When ordered FeSe₀.₅S₀.₅ [Pmc2₁, No. 26] is calculated with MACE-MPA-0 (machine-learned potential), the formation energy is -0.16 eV per atom.
We ran PBEsol on MnO [R3̄m, No. 166] and found that its formation energy is -1.28 eV per atom. Experimentally, MnO (Fm-3m) has a formation enthalpy of -385.2 kJ/mol (powder, tabulated thermochemical value).
We ran PBE on Sn₃S₂ [P2₁/m, No. 11] and found that its formation energy is -0.19 eV per atom.
When Y₃ScO₆ [R3, No. 146] is calculated with PBE, the formation energy is -3.53 eV per atom.
When cubic GeTe [Fm-3m] is calculated with PBEsol, the formation energy is -0.13 eV per atom. In experiments on GeTe (R3m), the formation enthalpy is -33.5 kJ/mol.
We ran PBE on Pb₂ZrSnO₆ [P4mm, No. 99] and found that its formation energy is -1.92 eV per atom.
We ran AM05 on HfSi [Cmmm] and found that its formation energy is -0.58 eV per atom. Experiment gives HfSi (Pnma) a formation enthalpy of -142.26 kJ/mol.
We ran PET-OMat-S (machine-learned potential) on Pt₃NiGe₂Si₂ [Pm, No. 6] and found that its formation energy is -0.53 eV per atom.
We ran LAK on ordered NbAs₀.₅P₀.₅ [Imm2, No. 44] (remark: doubtful: it includes the strain energy of another functional's geometry) and found that its formation energy is -0.85 eV per atom.
When HfSn3S8 [I-42m] is calculated with AM05 (remark: doubtful: it includes the strain energy of another functional's geometry), the formation energy is -0.51 eV per atom.
We ran PBEsol on Pb₃Sn₅ [C222, No. 21] and found that its formation energy is 0.03 eV per atom.
We ran SevenNet-0 (machine-learned potential) on ordered HfS₁.₂₅Se₀.₇₅ [Cm, No. 8] and found that its formation energy is -1.49 eV per atom.
We ran r2SCAN on V₆PtSi [Pm3̄, No. 200] (remark: doubtful: it includes the strain energy of another functional's geometry) and found that its formation energy is -0.47 eV per atom.
We ran WC on TaMo₃N₄ [R3̄m, No. 166] (remark: doubtful: it includes the strain energy of another functional's geometry) and found that its formation energy is -0.43 eV per atom.
We ran r2SCAN on FePdB₂ [Pmc2₁, No. 26] (remark: doubtful: it includes the strain energy of another functional's geometry) and found that its formation energy is 0.02 eV per atom.
When NiAs-type PtBi is calculated with PBE (remark: doubtful: it includes the strain energy of another functional's geometry), the formation energy is -0.27 eV per atom.